First-principles data

Compound, Symmetry, Case, measured, Functional, Remark, Result
Eu2SiS4, P2_1/m, "neutral Si on the S site (Si_S) (site 1 of 3), simulation box of 28 atoms", -, HSEsol, -, calculated widest gap near the Fermi level 0.471 eV; calculated gap between filled and empty levels 0.457 eV; net spin moment of the cell 54 μB; largest spin moment on one atom 6.703 μB
Bi2FeAlO6, R-3, "Cd substituting for Fe, 1 in 4", -, r²SCAN, not the ground state, calculated widest gap near the Fermi level 1.216 eV; calculated gap between filled and empty levels 0.000 eV
rock-salt PbSe, Fm-3m, "Na substituting for Pb, 1 in 16", "undoped PbSe (Fm-3m): band gap 0.27 eV (powder, diffuse reflectance)", HSE06, -, calculated widest gap near the Fermi level 0.666 eV; calculated gap between filled and empty levels 0.000 eV
NaAu3TiTe4, P-43m, -, -, HSE06, -, calculated widest gap near the Fermi level 1.354 eV; calculated gap between filled and empty levels 1.354 eV
stibnite Sb2S3, Pnma, -, "band gap 1.7 eV (orthorhombic, 300 K)", r2SCAN+rVV10, -, calculated widest gap near the Fermi level 1.443 eV; calculated gap between filled and empty levels 1.443 eV
CrZnSF5, P1, "Al substituting for Zn (4-fold site), 1 in 4", -, DD-r2SCANH, -, calculated widest gap near the Fermi level 3.692 eV; calculated gap between filled and empty levels 3.692 eV; net spin moment of the cell 11 μB; largest spin moment on one atom 2.593 μB
Ag2ZnI4, Pmn2_1, "Fe substitutional on Zn (Fe_Zn), site fraction 1/4", -, r2SCANh, -, calculated widest gap near the Fermi level 2.385 eV; calculated gap between filled and empty levels 2.385 eV; net spin moment of the cell 4 μB; largest spin moment on one atom 3.536 μB
In2GaN3, R3, "neutral Ga vacancy (V_Ga) (site 2 of 2), simulation box of 24 atoms", -, DSH, -, calculated widest gap near the Fermi level 0.656 eV; calculated gap between filled and empty levels 0.656 eV; net spin moment of the cell 3 μB; largest spin moment on one atom 0.767 μB
CsTlTe, P3m1, -, -, GW (G₀W₀@r2SCAN), -, calculated widest gap near the Fermi level 2.840 eV; calculated gap between filled and empty levels 2.840 eV
cubic CaF2, -, "W substitutional on Ca (W_Ca), site fraction 1/8", undoped CaF2 (Fm-3m): band gap 12.0 eV (298 K), evGW0@r2SCAN, -, calculated widest gap near the Fermi level 4.870 eV; calculated gap between filled and empty levels 3.710 eV
Pb8S5SeTe2, P2/m, -, -, DD-RSH-CAM, -, calculated widest gap near the Fermi level 0.396 eV; calculated gap between filled and empty levels 0.396 eV
K3WO3F3, R3, "neutral K vacancy (site 2 of 3), 30-atom cell", "undoped K3WO3F3 (phase not stated): band gap 4.3 eV (single crystal, inter-band transition energy)", r²SCAN, "doubtful: the moment doesn't fit the electron count, so bands are partly filled on this k-mesh", calculated widest gap near the Fermi level 4.864 eV; calculated gap between filled and empty levels 0.000 eV
TaRhCuGa, F-43m, "neutral Ga vacancy (V_Ga), simulation box of 32 atoms", -, HSE06, -, calculated widest gap near the Fermi level 0.470 eV; calculated gap between filled and empty levels 0.000 eV
SrV2O6, C2/m, "Ag substitutional on Sr (Ag_Sr), site fraction 1/6", -, HSE06, -, calculated widest gap near the Fermi level 2.067 eV; calculated gap between filled and empty levels 1.798 eV; net spin moment of the cell 1 μB; largest spin moment on one atom 0.510 μB
InGa7PSb7, Cm, "Si substituting for Ga (site 6 of 7), 1 in 14", -, r2SCAN+rVV10, -, calculated widest gap near the Fermi level 0.279 eV; calculated gap between filled and empty levels 0.000 eV
YGe2TaO8, I-4, -, -, HSE06, -, calculated widest gap near the Fermi level 5.127 eV; calculated gap between filled and empty levels 5.127 eV
InGaAlP3, Pm, "Pb substitutional on Ga (Pb_Ga) (site 1 of 2), site fraction 1/4", -, HSE06, doubtful, calculated widest gap near the Fermi level 0.713 eV; net spin moment of the cell 0.000 μB; largest spin moment on one atom 0.000 μB
Be4CoAl, F-43m, "Ni substituting for Co, 1 in 8", -, PBEsol, "doubtful: the moment doesn't fit the electron count, so bands are partly filled on this k-mesh", calculated widest gap near the Fermi level 0.420 eV; calculated gap between filled and empty levels 0.000 eV
Na4MgGe2Se6, C2, "Li substituting for Na (site 4 of 4), 1 in 8", undoped Na4MgGe2Se6 (C2): band gap 2.53 eV (UV-vis-NIR diffuse reflectance), HSE06, -, calculated widest gap near the Fermi level 2.906 eV; calculated gap between filled and empty levels 2.906 eV
La3AlO6, Cmc2_1, "H substitutional on O (H_O) (site 3 of 4), site fraction 1/24", -, RS-DDH, -, calculated widest gap near the Fermi level 4.331 eV; calculated gap between filled and empty levels 1.939 eV; net spin moment of the cell 1 μB; largest spin moment on one atom 0.048 μB
LiHfPtAl, F-43m, -, -, HSE06, -, calculated widest gap near the Fermi level 1.796 eV; calculated gap between filled and empty levels 1.796 eV
Cs3CoH6, Fm-3m, "neutral Cs vacancy (V_Cs) (6-fold site), simulation box of 30 atoms", -, HSE06, doubtful, calculated widest gap near the Fermi level 1.927 eV
WO3, Pbcm, -, "WO3 (monoclinic I (γ-WO3), P21/c): band gap 2.79 eV (powder, sheet-like crystals, mainly {002} facets)", HSE06, -, calculated widest gap near the Fermi level 2.659 eV; calculated gap between filled and empty levels 2.659 eV
Ba2TiSnO6, Fm-3m, "V substituting for Sn, 1 in 4", -, HSE06, doubtful, calculated widest gap near the Fermi level 2.764 eV
GaAlSe3, -, "Ge substitutional on Ga (Ge_Ga) in a sheet, site fraction 1/6", -, WC, -, calculated widest gap near the Fermi level 0.794 eV; calculated gap between filled and empty levels 0.140 eV
Cd2SeTe, Cm, "I substitutional on Se (I_Se) (site 4 of 4), site fraction 1/8", -, HSE06, -, calculated widest gap near the Fermi level 1.001 eV; calculated gap between filled and empty levels 0.000 eV
Sc2GeSe4, R3m, "S substituting for Se (site 1 of 4), 1 in 16", -, HSE06, -, calculated widest gap near the Fermi level 0.442 eV; calculated gap between filled and empty levels 0.442 eV
FeTi2O5, P-1, -, -, r²SCAN, -, calculated widest gap near the Fermi level 0.991 eV; calculated gap between filled and empty levels 0.450 eV
BeGePAs, Cc, "Sb substitutional on P (Sb_P), site fraction 1/8", -, HSE06, -, calculated widest gap near the Fermi level 1.273 eV; calculated gap between filled and empty levels 1.273 eV
K2Pb2Ge2O7, P-3, "neutral O vacancy (V_O) (2-fold site), simulation box of 26 atoms", -, HSE06, -, calculated widest gap near the Fermi level 4.020 eV; calculated gap between filled and empty levels 4.020 eV
YAgHfS4, Imma, "Ta substitutional on Hf (Ta_Hf), dopant: Ta, 25%", -, HSE06, -, calculated widest gap near the Fermi level 1.026 eV; calculated gap between filled and empty levels 0.000 eV
ZnGeO3 ilmenite, -, "Co substitutional on Zn (Co_Zn), site fraction 1/8", -, GW (G₀W₀@HSE06), -, calculated widest gap near the Fermi level 4.117 eV; calculated gap between filled and empty levels 4.117 eV